Simulation summary

RuCuAl₂ in P6₃mc; PBEsol (remark: without LO-TO splitting); highest phonon wavenumber at q = 0 (without LO–TO splitting): 376 cm^-1
NaBiF₄ in I4₁/amd, lattice fixed to that of AgBiF₄; SevenNet-l3i5 (machine-learned potential); lowest zone-center optical phonon frequency (negative if imaginary): -56.63 cm^-1
HfNi₄Au in F-43m; PBEsol; compression modulus: 216 GPa
Zn₂GeSiAs₄ in I-4; HSE06; calculated E_gap: 1.42 eV
C₂MgN₂S₂ in P2₁/c; HSE06+D3(BJ); cell volume per atom: 17.1 Å^3/atom
SrAuP in P-6m2; PBEsol; density of states within about 0.2 eV of the Fermi energy: 0.216 states/eV per atom; shear modulus (VRH average): 40.09 GPa; VRH Young's modulus: 101.6 GPa; C11: 158.8 GPa; C12: 62.70 GPa; C13: 39.33 GPa
TaMoVCrC₂ in P4mm, uniaxial strain ε = +1% along [110]; PET-OMat-S (machine-learned potential) (remark: without LO-TO splitting); highest phonon wavenumber at q = 0 (without LO–TO splitting): 657 cm^-1
alpha-Ti in P6₃/mmc, biaxially strained by -2.4% in the (10-10) plane; HISS; lowest zone-center optical phonon frequency (negative if imaginary): 75.97 cm^-1
Sr₂SF₂ in P-3m1; TASK (remark: doubtful); m_h* (harmonic average over directions): 1.695 m_0
HfSiO4 in F-43m; HSE06 (remark: doubtful: two programs disagree under PBEsol); calculated direct gap E_g,dir: 6.359 eV
SnS in Cmc21; LDA; calculated direct gap E_g,dir: 0.823 eV [experimental value: SnS (Pnma): smallest direct gap = 1.23 eV (20 K, photoreflectance)]
CuAlSe₂ in P4₂/m; PET-OMAD-S (machine-learned potential); compression modulus: 13 GPa [experimental value: CuAlSe2 (chalcopyrite, I-42d): bulk modulus = 84 GPa]
CdHg2ZnS4 in Cm, -1.5% uniaxial strain along [100]; r2SCAN; calculated E_gap: 0.74 eV
BaGeP₂S₈ in C2/m; HSE06; formation energy from the elements: -0.53 eV/atom
Pt₂Cu in P6₃/mmc; HSE06; calculated E_gap: 0.00 eV
Pb2ClF5 in I4mm; PBEsol (remark: without LO-TO splitting); highest phonon wavenumber at q = 0 (without LO–TO splitting): 457 cm^-1
AlBAs₂ in P-4m2, biaxially strained by +1.5% in the (001) plane; optB88-vdW; E_strain: 4.167 meV/atom; average in-plane stress (tensile positive): 2.338 GPa
Nb3CuAu2Zn6 in Cmmm, -3.6% uniaxial strain along [010]; r2SCAN+SOC; density of states within about 0.4 eV of the Fermi energy: 0.386 states/eV per atom; axial stress under uniaxial loading (tensile positive): -2.968 GPa
Sr₄ZnO₅ in I4/mmm; r2SCAN; lowest zone-center optical phonon frequency (negative if imaginary): -238.2 cm^-1; average ε_∞: 3.842; n_avg (long-wavelength limit, mean over directions): 1.960; birefringence Δn (n_e − n_o): 0.009
Ru₃Ir in Pmm2; LDA; calculated E_gap: 0.00 eV
ZnPb₃O₄ in Pmm2; LDA; cell volume per atom: 18.3 Å^3/atom
MgTiIrGa in F-43m; r2SCAN; cell volume per atom: 14.9 Å^3/atom
RbBaSb in P4/nmm; PET-OMat-S+D3(BJ) (machine-learned potential) (remark: without LO-TO splitting); highest phonon wavenumber at q = 0 (without LO–TO splitting): 104 cm^-1
Ta₂W₃Mn in R-3m; MACE-MPA-0 (machine-learned potential); cell volume per atom: 16.4 Å^3/atom
Mn₂BiSe in C2/m; HSE06; density of states within about 0.4 eV of the Fermi energy: 0.187 states/eV per atom; spin polarization near the Fermi level: 27.94 %; maximum spin magnetic moment on a single atom: 4.605 μ_B
LaRu₂Si₂B in P4/mmm, lattice fixed to that of LaRu₂Al₂B; HISS; density of states within about 0.2 eV of the Fermi energy: 0.290 states/eV per atom
NaCuF₂ in R-3m; GW (G₀W₀@HSE06); calculated E_gap: 5.08 eV
InGaAl₂P₄ in I-4; PBEsol; average ε_∞: 9.495; n_avg (long-wavelength limit, mean over directions): 3.081
Ga₂AlBP₄ in R3m, biaxially strained by -2.25% in the (11-20) plane; GFN1-xTB (tight binding); E_strain: 10.08 meV/atom; average in-plane stress (tensile positive): -3.729 GPa
HfCrAg in P4/nmm, lattice fixed to that of HfNbAg; MACE-MPA-0 (machine-learned potential); lowest zone-center optical phonon frequency (negative if imaginary): 22.20 cm^-1
ScAsSe₃ in P2₁/m; r2SCAN; cell volume per atom: 24.9 Å^3/atom
Sr2CaInC in P4/mmm; HSE06; compression modulus: 34 GPa